Simulation summary

We ran PBE0@PBE on NaCl-type calcium sulphide (-1% uniaxial strain along [001]) and found that its theoretical direct band gap is 5.080 eV. In experiments on unstrained CaS (NaCl structure, Fm-3m), the smallest direct gap is 5.34 eV (2 K, at X).

We ran HSEsol on aluminum antimonide (AlSb) (+3% uniaxial strain along [110]) and found that its theoretical direct band gap is 2.078 eV. Measurements on unstrained AlSb (F-43m) find a smallest direct gap of 2.21 eV (298 K).

We ran HSE06@PBE on SrGaSiH (space group P3m1) (+2.4% biaxial strain in the (0001) plane) and found that its theoretical direct band gap is 1.287 eV.

When Na2PtH4 (space group I4/mmm, No. 139) (-1% biaxial strain in the (001) plane) is calculated with DFT-r2SCAN, the theoretical direct band gap is 2.537 eV.

When zinc blende gallium(III) nitride is calculated with DFT-PBEsol, the theoretical direct band gap is 1.727 eV. As measured, GaN (F-43m) has a band gap of 3.28 eV.

We ran GW (G0W0 from PBEsol) on aluminum arsenide (AlAs) (-1% biaxial strain in the (111) plane) and found that its theoretical direct band gap is 2.969 eV. In experiments on unstrained AlAs (F-43m), the smallest direct gap is 3.1 eV.

When cubic aluminium phosphide (+2% uniaxial strain along [111]) is calculated with DFT-r2SCAN, the theoretical direct band gap is 3.692 eV. As measured, unstrained AlP (zincblende, F-43m) has a smallest direct gap of 3.62 eV (300 K, excitonic gap, photoluminescence).

When OsS2 (space group Pnnm) (on the lattice of FeS2) is calculated with DFT (LDA) (remark: doubtful), the theoretical direct band gap is 1.583 eV.

When antiperovskite Sr3NBi is calculated with GW (G0W0 from PBE), the theoretical direct band gap is 0.536 eV. As measured, Sr3NBi (Pm-3m) has an optical gap of 0.89 eV (at an unstated temperature, by diffuse reflectance, on a powder).

We ran DFT-PBE on lanthanum yttrium oxide (LaYO3) (space group P3m1, No. 156) (at 3 GPa) and found that its theoretical direct band gap is 4.457 eV.

We ran DFT-PBEsol on ordered Hf0.5Ti0.5O2 (space group I4_1/amd, No. 141) and found that its theoretical direct band gap is 3.574 eV.

We ran DFT-PBE on ordered Sc0.5In0.5N (space group P4/nmm, No. 129) and found that its theoretical direct band gap is 0.649 eV.

We ran PBE0@PBE on KLiTe (space group P4/nmm) and found that its theoretical direct band gap is 4.033 eV.

We ran GLLB-SC on β-silicon carbide (at 6 GPa) and found that its theoretical direct band gap is 5.627 eV. Experimentally, SiC (3C, F-43m) at ambient pressure has a smallest direct gap of 6.0 eV (298 K).

When In2AlAs2Sb (space group I-4m2, No. 119) (on the lattice of In2GaAs2Sb) is calculated with r²SCAN+rVV10, the theoretical direct band gap is 0.392 eV.

We ran PBE0@PBE on gallium(III) phosphide (GaP) (-2.4% biaxial strain in the (001) plane) and found that its theoretical direct band gap is 3.633 eV. In the lab, unstrained GaP (F-43m) shows a smallest direct gap of 2.78 eV (298 K, at zone centre).